Simulation summary

According to DFT-r2SCAN, the (130) facet of Zr3AuS (zirconium gold sulfide) (Cmcm) has a work function of 3.82 eV.
According to DFT-r2SCAN, chalcopyrite CuGaTe2 (I-42d) has a clamped-ion dielectric permittivity ε(∞) of 11.69, a lowest optical phonon frequency ω_opt(Γ) of 60 cm⁻¹, a highest Γ-point phonon frequency including LO–TO splitting of 215 cm⁻¹ and an average polar-mode frequency ⟨ω⟩ of 171 cm⁻¹. Measurements on it find an electronic permittivity of 8 (chalcopyrite, from refractive index squared).
At the Boltzmann equation in r²SCAN level, Mg4ZnSe5 (magnesium zinc selenide) (R3m) shows a relative coherence contribution to the lattice thermal conductivity at 300 K (BTE, r2SCAN) of 0.92 %, a highest-to-lowest directional ratio of lattice thermal conductivity κ_l at 300 K obtained by solving the BTE with r2SCAN force constants of 1.41, a smallest eigenvalue of the κ_L tensor at 300 K (r2SCAN-BTE) of 11.01 W/(m·K), a mean ratio of phonon line width to phonon frequency at 300 K (DFT-BTE, r2SCAN) of 0.81 % and a r²SCAN-calculated mean κ_ph at 300 K of 14.0 W/(m·K).
According to DFT-r2SCAN, V3Fe3C (vanadium iron carbide) (Fd-3m) has a V/N of 11.4 Å^3/atom.
According to DFT-r2SCAN, Sc3AsS2 (P-3m1) has a heat of formation of -1.95 eV atom⁻¹.
At the DFT-r2SCAN level, Y2Se (R-3m) shows a V/N of 28.1 Å^3/atom.
According to r²SCAN+rVV10, Sc3Tc intermetallic (P6_3/mmc) has a heat of formation of -0.03 eV atom⁻¹.
At the r²SCAN+DMFT at 600 K with no U on the anions, paramagnetic, at long wavelengths level, YTi2O5 (Pmn21) shows a DMFT refractive index n in the long-wavelength limit of 2.10.
At the DFT-PBEsol level, InGeTe (R-3m) shows a magnetic moment of 0.00 μB/atom.
According to DFT-HSE06, corundum-type In2S3 has a theoretical direct gap E_g^dir of 1.72 eV. In experiments on In2S3 (β, I41/amd), the smallest direct gap is 2.0 eV (300 K, optical).
According to r²SCAN+rVV10, Sr7Bi3O2 (strontium bismuth oxide) (I4/mmm) has a ρ of 5.94 g cm⁻³, an energy above the convex hull of competing phases of 54 meV per atom, a cohesive energy per atom of 3.97 eV atom⁻¹ and an electronic DOS g(E_F) of 0.32 per eV per atom.
According to DFT-r2SCAN, Y2ScTe4 (yttrium scandium telluride) (C2/m) has a V/N of 32.2 Å^3/atom.
According to a thermal average over PBEsol's bands (fitted to HSE06's), β-InSe (P6_3/mmc) has a conduction-band conductivity mass m*_σ based on HSE06 band energies of 0.129 mₑ.
According to DFT-r2SCAN, LaYO3 (P3m1) (temperature: 300) has a max. principal κ_L (300 K, BTE, r2SCAN) of 4.58 W/(m·K), a Tr(κ_L)/3 of the isotopically pure material at 300 K (BTE, r2SCAN functional) of 4.29 W/(m·K), a relative weight of four-phonon processes in the scattering of heat-conducting phonons at 300 K (r2SCAN Boltzmann transport) of 14.3 %, a mean free path above which phonons carry half of the heat at 300 K (Boltzmann transport, r²SCAN) of 19.3 nm, a r2SCAN-BTE κ_l ∥ a at 300 K of 4.15 W/(m·K) and a lattice thermal conductivity along the b axis at 300 K (BTE, r2SCAN) of 4.15 W/(m·K).
At the r²SCANh level, tetragonal spinel LiZnNbO4 shows a V/N of 10.9 Å^3/atom. In experiments on it, the volume is 11.07 Å³/atom (293 K, diffraction).
At the DFT-r2SCAN level, Hf6CoGa2 intermetallic (P-62m) (remark: the magnetic order is undecided) shows a magnetic moment of 0.04 μB/atom.